Crystal & Space group & System & expt. & Functional & Volume [Å³/atom] \\
\hline
strontium platinum tin germanide (SrPt2SnGe) & P4/nmm & - & - & PET-OMAD-S (machine-learned potential) & 20.8 \\
sodium aluminum fluoride (Na3AlF6) & I4/mmm & at p = 5 GPa & Na3AlF6 (P21/c) at ambient pressure: volume = 11.74 Å³/atom (diffraction) & TPSS & 13.3 \\